First-principles data

Q: What does HSE give for HfTi3N4 (space group I4/mmm)?
A: The V/N is 10.0 Å^3/atom.

As measured, unstrained BeSiN2 (Pna21) has a volume of 8.36 Å³/atom (diffraction).
Task: estimate the PET-OMat-S (machine-learned potential) result for chalcopyrite BeSiN2 (space group I-42d) (ε_biax = +1.5% in the (100) plane).
Answer: V/N 8.6 Å^3/atom